First-principles data

| formula | symmetry | system | method | remark | result | experimental value |
|---|---|---|---|---|---|---|
| AuBe | P213 | - | LDA | - | volume 12 Å³ per atom | volume = 12.71 Å³/atom (diffraction) |
| bismuth telluride Bi₂Te₃ | R3̄m, #166 | - | GW (G₀W₀@PBEsol) | - | theoretical energy gap 0.5 eV | band gap = 0.15 eV (tellurobismuthite) |
| Cd₆As₃Bi | R3̄m, #166 | - | PBEsol | - | electronic DOS in a window of about ±0.2 eV centered on the Fermi energy 0.407 states/eV per atom | - |
| Mn5Co3Pt2 | P4/mmm | - | MACE-MPA-0 (machine-learned potential) | - | formation energy from the elements -0.2 eV per atom | - |
| praseodymium aluminum germanide PrAlGe | I4₁md, #109 | - | PBE | - | electronic DOS in a window of about ±0.2 eV centered on the Fermi energy 4.082 states/eV per atom; spin polarization near the Fermi level 91.63 %; maximum site-projected spin moment 2.041 μB | ordered moment = 2.29 μB (for Pr, at 1.6 K, by neutron diffraction, on a powder) |
| Co-Ni-Cu compound CoNi₂Cu | P6̄m2, #187 | - | PET-OMat-S (machine-learned potential) | - | bulk modulus 181 GPa | - |
| antifluorite K₂PtCl₆ | - | - | HSE06@PBE | - | theoretical smallest direct gap 3.203 eV | - |
| aluminum nitride AlN | - | freestanding sheet, -0.8% uniaxial strain along a shortest lattice vector | PBE | - | ionization potential (IP) 5.3 eV | - |
| Zn4GeSi3N8 | P-4 | +1.6% biaxial strain in the (110) plane, other dimensions held | LDA | doubtful | harmonic average of the effective mass of holes over crystal directions 1.429 m₀ | - |
| TiVO4 | Cmmm | - | PBE+U | - | theoretical energy gap 0.0 eV | - |
| barium ruthenium tantalum oxide Ba₂RuTaO₆ | P4/mmm, #123 | - | PBEsol | - | volume 13 Å³ per atom | - |
| Na-Mg-Sn compound Na₂MgSn | P6₃/mmc, #194 | - | MACE-MPA-0 (machine-learned potential) | - | minimum optical phonon frequency ω_min at the Γ point (imaginary modes negative) 46.13 cm^-1 | - |
| Sr-Ga-Zn compound SrGa₂Zn₂ | Imm2, #44 | - | PET-MAD-S 1.6 (machine-learned potential) | without LO-TO splitting | highest optical phonon frequency at Γ 190 cm^-1 | - |
| bcc Cs | - | - | PBEsol | - | C44 1.48 GPa; polycrystalline Poisson's ratio ν (Hill average) 0.349 | C44 = 1.48 GPa (bcc, single crystal, 78 K), Poisson's ratio = 0.295 (bcc, 298 K) |
| Co-Pt-Ni compound Co₃Pt₂Ni₃ | P4̄m2, #115 | +1.6% biaxial strain in the (001) plane | LDA | - | volume 11 Å³ per atom | - |
| C11b TaNi₂ | - | at 5 GPa | EAM (force field) | doubtful: it relaxed to a cell whose proportions differ from the given one's by over 8% | volume 12 Å³ per atom | TaNi2 (I4/mmm) at ambient pressure: volume = 13.11 Å³/atom (diffraction) |
| rhombohedral perovskite BiAlO₃ | - | at 5 GPa | PBEsol | - | theoretical energy gap 2.8 eV | - |
| ordered CuIn₀.₅Ga₀.₅Se₂ | I4̄, #82 | -1.5% biaxial strain in the (100) plane | PBE | - | volume 24 Å³ per atom | - |
| cubic BaTiO3 | Pm-3m | +1% uniaxial strain along [001] | GLLB-SC | doubtful | harmonic average of the effective mass of holes over crystal directions 1.108 m₀ | - |
| Mo | Im-3m | - | SCAN | doubtful | electronic DOS in a window of about ±0.2 eV centered on the Fermi energy 0.558 states/eV per atom | - |
| Na2TiMoO6 | Pmm2 | - | PBE | - | D_calc 3.875 g/cm3; average nearest-neighbour interatomic distance 1.944 Å; a-axis lattice constant 3.831 Å; unit-cell edge length b 7.720 Å; cell parameter along the c axis 4.141 Å; average distance from the Na site to its first coordination shell 2.395 Å | - |
| H₂O | C222₁, #20 | - | LAK | - | theoretical energy gap 5.1 eV | H2O (ice, P63/mmc): optical gap = 7.4 eV (ultraviolet absorption edge) |
| gold lithium oxide AuLi₇O₄ | R3̄m, #166 | - | PBE | - | a-axis lattice constant 6.052 Å; cell parameter along the c axis 14.59 Å; D_calc 3.332 g/cm3; average nearest-neighbour interatomic distance 1.830 Å; shortest bond length from Au to its first coordination sphere 2.039 Å; longest Au bond length in the first coordination shell 2.039 Å | - |
| Ti₂VCN₂ | P3̄m1, #164 | - | PET-OMat-S (machine-learned potential) | without LO-TO splitting | highest optical phonon frequency at Γ 662 cm^-1 | - |